{"compound": "MnCoPt", "space_group": "P4/nmm", "method": "r2SCAN meta-GGA", "remark": "the magnetic order is undecided", "largest atom-resolved magnetic moment [Bohr magnetons]": 3.74, "volume magnetization μ0M [T]": 0.00, "absolute DOS spin polarization at EF [%]": 0.0, "FM stabilisation energy against the most favourable competing order [meV per magnetic atom]": -0.7}
{"compound": "Sc3CNCl2", "space_group": "R3m", "method": "r²SCAN+rVV10", "bulk modulus B [GPa]": 64}
{"compound": "Ta3V2B2", "space_group": "Cmmm", "method": "r2SCAN meta-GGA", "shear modulus G [GPa]": 118, "E-modulus [GPa]": 303}
{"compound": "NaTcO3", "space_group": "Pnma", "method": "DFT (PBE)", "D_calc [g/cc]": 4.95, "energy above the convex hull of competing phases [meV atom⁻¹]": -5, "crystal binding energy relative to isolated atoms [eV/atom]": 5.08, "electronic density of states at the Fermi level N(EF) [per eV per atom]": 0.35}
{"compound": "KCoO2", "space_group": "P212121", "method": "r²SCAN+U", "cell volume per atom [Å^3/atom]": 15.6, "lab value": "KCoO2 (P4/nmm): volume 14.36 Å³/atom (diffraction)"}
{"compound": "BaBeSiO4", "space_group": "P31c", "method": "r2SCAN meta-GGA", "D_calc [g/cc]": 4.36, "energy above the convex hull of competing phases [meV atom⁻¹]": -16, "crystal binding energy relative to isolated atoms [eV/atom]": 6.32}
{"compound": "ordered W0.5Mo0.5Cl3", "space_group": "R3", "method": "r²SCAN+U+rVV10", "enthalpy of formation [eV/atom]": -1.20}
{"compound": "Lu2O2(SO3)", "space_group": "Cc", "method": "HSE06 hybrid DFT", "calculated bandgap energy [eV]": 6.46}